DFT results

Within PBE+D3(BJ), WVS4 (#187) ((10-10) in-plane biaxial strain of -1.5%) is found to have a volume of 16.5 Å³/atom.

A two-dimensional structure of TiS2 was studied in HSE06, where its theoretical smallest direct gap equals 1.162 eV.

Within PBE+D3(BJ), InSbSeTe2 (#160) is found to have a lattice constant a of 4.185 Å, a lattice constant c of 28.60 Å, a density of 6.553 g/cm³, a mean distance to the nearest neighbour of 2.901 Å, a shortest distance from In to its first shell of neighbours of 2.752 Å and a longest distance from In to its first shell of neighbours of 3.069 Å.

Within PBE, InAlBi2 (#47) is found to have a volume of 28.5 Å³/atom.

AlBNP (#187) was studied in PET-MAD-S 1.6+D3(BJ) (machine-learned potential), where its lowest optical phonon at the zone centre (negative if imaginary) equals 49.25 cm⁻¹.

Within MS2, NbMo (#221) is found to have a theoretical band gap of 0.00 eV.

Within PET-OMat-S (machine-learned potential), Mn6AlGe (#123) (remark: not the ground state; doubtful: it relaxed to a cell whose proportions differ from the given one's by over 8%) is found to have an elastic constant C44 of 135.4 GPa, a Poisson's ratio (Hill average) of 0.293, a longitudinal speed of sound in a polycrystal of 5.746 km/s, a transverse speed of sound in a polycrystal of 3.111 km/s and an elastic Debye temperature of 449.2 K.

Within PET-OMat-S (machine-learned potential), Ta3Si5 (#47) is found to have a shear modulus (Hill average) of 94.46 GPa, a Young's modulus (Hill average) of 238.0 GPa, a Poisson's ratio (Hill average) of 0.260, a longitudinal speed of sound in a polycrystal of 5.636 km/s, a transverse speed of sound in a polycrystal of 3.210 km/s and an elastic Debye temperature of 426.3 K.

Within HSE06, W2MoSi6 (#21) (ε_[001] = -1.5%, uniaxial) is found to have a theoretical smallest direct gap of 0.900 eV.

Within PBE+D3(BJ), W2Mo2Se7Te (P3m1) (+3% biaxial strain in the (0001) plane, other dimensions held) is found to have a theoretical smallest direct gap of 0.978 eV.

CuInBi (#107) was studied in rev-vdW-DF2, where its volume equals 23.1 Å³/atom.

HfZrTi2Si4 (Pm) (+3.6% biaxial strain in the (001) plane, other dimensions held) was studied in PW91, where its theoretical band gap equals 0.00 eV.

Within HSE06@PBE, alpha-Si3N4 (P31c) is found to have a theoretical band gap of 6.10 eV. When it is measured, the optical gap is 5.6 eV (powder, diffuse reflectance edge).

Within PBE, a two-dimensional structure of Mo2S3Se (remark: doubtful) is found to have an ionization energy of 5.55 eV.

Zn4GeSiO8 (P3m1) was studied in SevenNet-0 (machine-learned potential), where its elastic constant C11 equals 116.9 GPa, its elastic constant C12 equals 119.0 GPa, its elastic constant C13 equals 82.87 GPa, its elastic constant C33 equals 282.9 GPa and its elastic constant C44 equals 36.25 GPa.

Within rigid-ion Morse (force field), cubic TiO2 (#225) is found to have an energy relative to the Pbcn structure of 584.3 meV/atom.

YScB2O6 (R-3) (+2% biaxial strain in the (0001) plane) was studied in LDA, where its mean electron effective mass equals 1.35 m_e.

Within PBE, In5AlP6 (Pm) (+2% biaxial strain in the (001) plane, other dimensions held) is found to have a mean electron effective mass of 0.05 m_e.

Within PET-OMAD-S (machine-learned potential), TaSiC2 (P3m1) is found to have a volume of 12.2 Å³/atom.

Within LDA, WMoS4 (#187) (ε_[0001] = +2.4%, uniaxial) is found to have an energy relative to the unstrained cell of 1.004 meV/atom and a uniaxial stress, positive in tension of 0.995 GPa.

Within PW91, Ti4Si3Ge (#10) is found to have a theoretical band gap of 0.00 eV.

Within PET-OMat-S (machine-learned potential), Na6LiAgS4 (#12) ((010) in-plane biaxial strain of -2%) is found to have an energy relative to the unstrained cell of 3.209 meV/atom and a mean in-plane stress, positive in tension of -1.112 GPa.

rock-salt LaSb ((001) in-plane biaxial strain of +1%) was studied in revPBE+D3(BJ)-ATM (remark: without LO-TO splitting), where its highest zone-center phonon frequency equals 132 cm-1.

β-FeB (Pnma) (-2.25% biaxial strain in the (001) plane) was studied in revTPSS, where its density of states within about 0.2 eV of the Fermi level equals 0.796 states/eV per atom, its spin polarisation near the Fermi level equals -62.78 % and its largest spin moment on one atom equals 1.281 μB. Experiment gives unstrained FeB (Pnma) an ordered moment of 1.1 μB (for Fe, 4 K, magnetisation).

LiGaO2 (#123) was studied in GW (G₀W₀@PBEsol), where its theoretical smallest direct gap equals 3.580 eV. In experiments on LiGaO2 (orthorhombic, Pna21), the band gap is 5.6 eV.

MoO3 (#33) (sheared by +0.75% between the [001] and [010] axes) was studied in HSE06@PBE, where its theoretical smallest direct gap equals 3.237 eV. In the lab, MoO3 (orthorhombic alpha-MoO3, Pnma) shows a smallest direct gap of 3.2 eV (nanostructure, diffuse reflectance spectroscopy).

Within PBE, Hg2Zn5S6Se (R3m) (-2.25% biaxial strain in the (0001) plane) is found to have a lattice constant a of 3.875 Å, a lattice constant c of 70.25 Å, a density of 5.449 g/cm³, a mean distance to the nearest neighbour of 2.385 Å, a shortest distance from Hg to its first shell of neighbours of 2.520 Å and a longest distance from Hg to its first shell of neighbours of 2.638 Å.

rutile GeO2 (#136) was studied in WC, where its volume equals 9.7 Å³/atom. Experiment gives it a volume of 9.23 Å³/atom (diffraction).

A two-dimensional structure of GeSb2SeTe3 was studied in PW91 (remark: doubtful), where its electron affinity equals 4.95 eV.

HfTi3O8 (#156) was studied in SevenNet-l3i5 (machine-learned potential), where its formation energy equals -3.09 eV/atom.

sudburyite (PdSb) (#194) was studied in PBE (remark: without LO-TO splitting), where its highest zone-center phonon frequency equals 187 cm-1.

HgZn3S4 (#156) ((0001) in-plane biaxial strain of +1.5%) was studied in LDA, where its mean electron effective mass equals 0.11 m_e.